{"compound": "CuSeCN", "space_group": "P63mc", "method": "r2SCAN", "ε∞": 4.55, "min. optical phonon freq. (Γ point) [1/cm]": 20, "highest zone-centre phonon wavenumber with the longitudinal-optical (LO) correction [1/cm]": 2194, "reciprocal effective permittivity for polarons (1/ε∞ − 1/ε0)": 0.0352}
{"compound": "IrInSn", "space_group": "F-43m", "method": "r2SCAN", "magnetic moment per atom [μ_B/atom]": 0.00}
{"compound": "Y2PBr2", "space_group": "R-3m", "method": "r2SCAN+rVV10", "minimum principal-axis plasma energy ħω_p,min [eV]": 0.31, "solar absorptance of a flat surface [%]": 61, "plasmonic quality factor −ε1/ε2 at 1064 nm": 1.79, "reflectance at 1064 nm [%]": 65, "visible light transmittance of a film 10 nm thick [%]": 75, "polarised reflectance contrast ΔR at 1064 nm [points]": 64}
{"compound": "CsTlF4", "space_group": "P4/mmm", "method": "r2SCAN", "ε∞": 2.37, "min. optical phonon freq. (Γ point) [1/cm]": -30, "highest zone-centre phonon wavenumber with the longitudinal-optical (LO) correction [1/cm]": 515}
{"compound": "NaBa3Ir4", "space_group": "P63/mmc", "method": "r2SCAN+rVV10", "spin polarization of the current (negative for minority spin) [%]": 0.0, "RMS Fermi velocity vF,rms [10⁵ m/s]": 10.32, "minimum plasma energy ħω_p over all directions [eV]": 1.45, "product of bulk resistivity and electron mean free path [10⁻¹⁶ Ω m²]": 17.8, "minimum ρλ over the transport axes [10⁻¹⁶ Ω m²]": 6.4, "ρ × λ (worst-case axis) [10⁻¹⁶ Ω m²]": 154.1}
{"compound": "HfWC2", "space_group": "P63/mmc", "method": "r2SCAN", "formation energy [eV per atom]": -0.61}
{"compound": "ZnBe2N2", "space_group": "R-3m", "method": "r2SCAN", "formation energy [eV per atom]": -0.71}
{"compound": "LaRu3Si2", "space_group": "P6/mmm", "method": "r2SCAN", "V/N [Å³ per atom]": 16.7, "measured": "LaRu3Si2 (P63/m): volume = 16.55 Å³/atom (diffraction)"}